Calculated properties

Calculations on Sr2H2IBr [P4/nmm, no. 129] with DD-r2SCANH with spin-orbit coupling yield a theoretical band gap of 5.2 eV.
With HSE06, we obtain for BaTeF6 [Fdd2, no. 43] a theoretical band gap of 7.1 eV.
With HSE06, we obtain for KH3ClF3 [R3, no. 146] a theoretical band gap of 7.3 eV.
Calculations on CaIr2P2 [P3_221, no. 154] with r2SCAN yield a theoretical band gap of 0.5 eV.
With r2SCAN, we obtain for wurtzite zinc telluride [P6_3mc, no. 186] a theoretical band gap of 1.8 eV. Measurements on ZnTe (P63mc) find a band gap of 2.3 eV (nanostructure, micro-photoluminescence of single nanowires at room temperature).
Calculations on cesium nonachlorodibismuthate [P-3m1, no. 164] with HSE06 yield a theoretical band gap of 3.8 eV. Experimentally, Cs3Bi2Cl9 (Pnma) has an optical gap of 3.02 eV (UV-vis absorption).
With r2SCAN, we obtain for PdGeO3 [Pmma, no. 51] a theoretical band gap of 1.2 eV.
Calculations on double perovskite Sr2AlTaO6 [Fm-3m] with HSE06 yield a theoretical band gap of 5.2 eV.
With r2SCAN, we obtain for titanium(IV) oxide [P2_1/c, no. 14] a theoretical band gap of 2.7 eV. As measured, TiO2 (phase not stated) has a band gap of 3.1 eV (approximate).
With HSE06, we obtain for CaPb2Cl6 [Immm, no. 71] a theoretical band gap of 4.7 eV.
Calculations on Be2P2O7 [C2/m] with HSE06 yield a theoretical band gap of 8.0 eV.
With HSE06, we obtain for ordered Cd0.5Zn0.5Se2C2N2 [I-4, no. 82] a theoretical band gap of 4.2 eV.